First-principles data

* Mn2Cu2GeSb in Pmm2, -1% biaxial strain in the (100) plane: PET-OMat-S (machine-learned potential) mean atomic volume 15.5 Å^3/atom
* Nb2CoAl in F-43m: MACE-MPA-0 (machine-learned potential) longitudinal wave velocity of the polycrystalline aggregate 4.875 km s⁻¹, transverse elastic wave velocity in the polycrystal 1.272 km s⁻¹, Debye temperature from elastic wave velocities 173.7 K
* KRbSn2O3 in R-3m: DFT (LDA) mean atomic volume 20.8 Å^3/atom
* SnPb3SSe2Te in Pmm2: PET-OMat-S (machine-learned potential) mean atomic volume 30.1 Å^3/atom
* InGaSe2 in P3m1: r2SCAN+D3(BJ) lattice parameter a 3.882 angstrom, c-axis lattice parameter 24.76 angstrom, ρ 5.278 g/cm³, average nearest-neighbor distance 2.544 angstrom
* elemental tantalum (Ta) in Fm-3m: DFT-PBE DOS within ~0.2 eV of EF 1.228 states/eV per atom, mean carrier speed at the Fermi energy 5.523 10⁵ m/s
* t-hafnium(IV) oxide, biaxially strained by +1% in the (001) plane: rVV10 E_strained − E_unstrained 3.709 meV atom⁻¹, mean biaxial stress (tension positive) 5.403 GPa
* AgCuAl6 in P4/mmm, biaxially strained by +0.8% in the (001) plane: DFT-PBE DOS within ~0.2 eV of EF 0.357 states/eV per atom
* Ta3VS10 in P4mm: vdW-DF-cx DOS within ~0.4 eV of EF 0.492 states/eV per atom, near-EF spin polarization 16.74 %, maximum spin magnetic moment on a single atom 0.729 μB
* alpha-elemental tin in Fd-3m: PET-OMat-S (machine-learned potential) Hill shear modulus 17.57 GPa, isotropic Young's modulus in the Voigt–Reuss–Hill (VRH) scheme 44.93 GPa, stiffness matrix element C11 48.67 GPa, stiffness matrix element C12 26.43 GPa, stiffness matrix element C44 23.86 GPa, Poisson's ratio (Voigt–Reuss–Hill average) 0.279 [measured: C11 69 GPa (gray tin, 300 K), C12 29 GPa (diamond), C44 36.2 GPa (semiconducting form); Sn (I41/amd): shear modulus 18.4 GPa (cast), Young's modulus 50 GPa; Sn (beta (white tin), I41/amd): Poisson's ratio 0.33]
* spinel GeFe2O4, 12 GPa: DFT-PBE lattice parameter a 8.285 angstrom, ρ 5.800 g/cm³, average nearest-neighbor distance 1.863 angstrom, minimum distance from O to its nearest neighbors 1.775 angstrom, distance from oxygen to the furthest atom in its first coordination sphere 1.775 angstrom, relative volume variation -5.854 % [measured: GeFe2O4 (spinel, Fd-3m) at ambient pressure: a = 8.411 Å, density 5.51 g/cm³ (X-ray density, natural brunogeierite)]
* PbSi2N4 in I-42d: GFN1-xTB (tight binding) lowest Γ-point phonon frequency excluding acoustic modes (imaginary reported as negative) 86.54 cm^-1
* Mo3VTe8 in P-6m2: rev-vdW-DF2 lattice parameter a 3.546 angstrom, c-axis lattice parameter 27.83 angstrom, ρ 7.450 g/cm³, average nearest-neighbor distance 2.723 angstrom, minimum distance from Mo to its nearest neighbors 2.732 angstrom, distance from molybdenum to the furthest atom in its first coordination sphere 2.734 angstrom
* MgZnO2 in Cm, 6 GPa: MACE-MPA-0 (machine-learned potential) mean atomic volume 11.7 Å^3/atom
* SnWO5 in Pm, 4 GPa: DFT-PBE distance from oxygen to the furthest atom in its first coordination sphere 2.195 angstrom, relative volume variation -4.416 %
* Li5PS4Cl2 in Amm2: rev-vdW-DF2 reciprocal of the direction-averaged inverse hole effective mass 1.395 m_0
* Tl12NFBr8 in P4/m, +3% shear deformation between [001] and [100]: SevenNet-l3i5 (machine-learned potential) E_strained − E_unstrained 0.534 meV atom⁻¹, shear stress 0.164 GPa
* InH2F in P4/mmm: PET-OMat-S (machine-learned potential) mean atomic volume 15.6 Å^3/atom
* TlNiPO4 in C2/c: PBE+U mean atomic volume 15.2 Å^3/atom
* Ba2LiScO4 in P4/mmm, biaxially strained by +0.5% in the (001) plane: DFT-PBEsol reciprocal of the direction-averaged inverse hole effective mass 0.945 m_0, E_strained − E_unstrained 0.435 meV atom⁻¹, mean biaxial stress (tension positive) 1.025 GPa
* TaNb2V3N6 in Pm: DFT-PBEsol mean atomic volume 9.6 Å^3/atom
* gallium monoselenide (GaSe), two-dimensional (2D) nanosheet: DFT-PBEsol electron effective mass m* 0.15 m_0
* YLuO3 in P21/m: DFT-PBEsol mean atomic volume 12.7 Å^3/atom
* HfTi3S8 in P-4m2: LAK (remark: doubtful: it includes the strain energy of another functional's geometry) formation energy per atom -1.20 eV per atom
* RuCo3 in R-3m: PET-OMat-S (machine-learned potential) formation energy per atom 0.14 eV per atom
* Ba2PbSnO6 in Fm-3m: MACE-MPA-0 (machine-learned potential) longitudinal wave velocity of the polycrystalline aggregate 5.306 km s⁻¹, transverse elastic wave velocity in the polycrystal 3.006 km s⁻¹, Debye temperature from elastic wave velocities 399.0 K
* NaLiNb2O6 in R3, biaxially strained by -2.4% in the (0001) plane: DFT-PBEsol lattice parameter a 5.207 angstrom, c-axis lattice parameter 14.02 angstrom, ρ 4.716 g/cm³, average nearest-neighbor distance 1.938 angstrom, minimum distance from Nb to its nearest neighbors 1.874 angstrom, distance from niobium to the furthest atom in its first coordination sphere 2.105 angstrom
* CoNi2Si6 in P-3m1: SCAN DOS within ~0.2 eV of EF 0.167 states/eV per atom
* Cr5FeSe3Te3 in P3m1, biaxially strained by -1.5% in the (0001) plane: DFT (r2SCAN) net spin moment 1.77 μ_B/atom
* Co2FeAl in P4/mmm: DFT-PBE mean atomic volume 11.7 Å^3/atom
* SnGeO4 in P21/c: LAK electron effective mass m* 0.22 m_0
* KNO2 in Imm2: DFT (r2SCAN) mean atomic volume 18.3 Å^3/atom [measured: KNO2 (Cm): volume 18.41 Å³/atom (diffraction)]